1. Co3NiSiPb in P3m1, -1.5% uniaxial strain along [0001], other dimensions held: PBEsol DOS within ~0.2 eV of E_F 1.215 states/eV per atom, spin polarization P close to the Fermi level -40.15 %, maximum site-projected spin moment 0.753 μB, total energy per atom referenced to zero strain 1.307 meV per atom, uniaxial stress (tension positive) -1.645 GPa
2. Au2TeO3 in Pma2, orthorhombic: HSE06@PBE calculated band gap E_g 1.53 eV
3. silicon dioxide in C2, monoclinic, [010] axis strained by -3%, remaining dimensions unchanged: PBEsol average nearest-neighbor distance 1.617 Å, shortest O–neighbor distance in the first coordination shell 1.606 Å, d_max from O to its first coordination shell 1.637 Å
4. antiperovskite Ti3AlN, (001) plane strained biaxially by +1.5%: PBEsol total energy per atom referenced to zero strain 3.082 meV per atom, mean in-plane stress σ_∥ (positive = tensile) 3.200 GPa
5. TaMoNi6 intermetallic in P-6m2, hexagonal, at 2.5 GPa: PBEsol+SOC calculated band gap E_g 0.00 eV
6. cubic indium(III) nitride: LDA (remark: without LO-TO splitting) top zone-centre optical mode 466 1/cm [experiment: InN (F-43m): highest zone-centre phonon 457 cm⁻¹ (film, Raman scattering)]
7. NiAs-type SnCu in P63/mmc: PET-MAD-S 1.6 (machine-learned potential) cell volume per atom 18.7 A^3/atom [experiment: volume 19.33 Å³/atom (diffraction)]
8. calcium nickel rhenium selenide Ca3NiReSe7 in I4mm, tetragonal, at 3 GPa: PBEsol cell volume per atom 21.5 A^3/atom
9. CdSnGe2O7 in C2, monoclinic, ε_[100] = +1%, uniaxial: LAK calculated band gap E_g 2.81 eV
10. PtRu2GaAl2 intermetallic in Cmmm, orthorhombic: PBE unit-cell parameter a 4.242 Å, unit-cell parameter b 12.68 Å, c lattice constant 3.108 Å, ρ 10.35 g cm⁻³, average nearest-neighbor distance 2.590 Å, shortest Ga–neighbor distance in the first coordination shell 2.576 Å
11. PbHfO3 in I4/mcm: SevenNet-l3i5 (machine-learned potential) cell volume per atom 14.2 A^3/atom [experiment: PbHfO3 (Pbam): volume 13.97 Å³/atom (diffraction)]
12. mercuric sulfide in P63mc, hexagonal: SevenNet-l3i5 (machine-learned potential) formation energy -0.14 eV per atom [experiment: HgS (α (cinnabar), P3121): formation enthalpy -58.2 kJ/mol (298 K)]
13. SiGe in P3m1: Tersoff (force field) modulus of rigidity (Hill average) 55.53 GPa, VRH Young's modulus 137.1 GPa, stiffness matrix element C11 165.4 GPa, stiffness matrix element C12 53.46 GPa, stiffness matrix element C13 40.42 GPa, stiffness matrix element C33 176.0 GPa
14. wurtzite aluminum nitride: PBE bulk modulus B 193 GPa [experiment: bulk modulus 210 GPa (wurtzite, 300 K)]
15. ZnNiPCl in I-4m2, tetragonal: MACE-MPA-0 (machine-learned potential) (remark: without LO-TO splitting) top zone-centre optical mode 351 1/cm
16. periclase (magnesia), ε_[110] = +1.5%, uniaxial: rigid-ion Morse (force field) cell volume per atom 9.6 A^3/atom [experiment: unstrained MgO (Fm-3m): volume 9.34 Å³/atom (296 K, diffraction)]
17. Cd3SeTe2 in P3m1, P3m1 order with 17% unlike pairs: PBEsol formation energy -0.43 eV per atom
18. ordered W0.5Mo0.5S3, freestanding sheet: HSEsol (remark: doubtful: this k-mesh is coarse for a metal) vacuum work function 5.70 eV
19. LaYAl2O6 in P-3m1: MACE-MPA-0 (machine-learned potential) modulus of rigidity (Hill average) 35.55 GPa, VRH Young's modulus 98.75 GPa, stiffness matrix element C11 149.8 GPa, stiffness matrix element C12 137.6 GPa, stiffness matrix element C13 133.7 GPa, stiffness matrix element C33 268.8 GPa
20. CdTaO3 in Pm-3m: PBE ρ 8.671 g cm⁻³, average nearest-neighbor distance 2.181 Å, unit-cell parameter a 4.028 Å, mean bond length between the Cd site and its 12 nearest neighbours 2.849 Å
21. ruthenium nickel germanide RuNiGe2 in P4/mmm, tetragonal: PBEsol ρ 9.726 g cm⁻³, average nearest-neighbor distance 2.551 Å, unit-cell parameter a 3.012 Å, c lattice constant 5.742 Å, mean bond length between the Ge site and its 14 nearest neighbours 2.738 Å
22. Si2N2O in Cmc21, at 4 GPa: HSE06@PBE calculated band gap E_g 6.82 eV
23. molybdenum(IV) sulfide, freestanding sheet, in-plane uniaxial ε = +1.6%, ⊥ shortest lattice translation, other dimensions kept constant: SevenNet-l3i5 (machine-learned potential) total energy per atom referenced to zero strain 2.583 meV per atom, uniaxial stress (tension positive) 1.739 N/m
24. Au5Ag6In3 intermetallic in P3m1, trigonal: PBEsol cell volume per atom 18.0 A^3/atom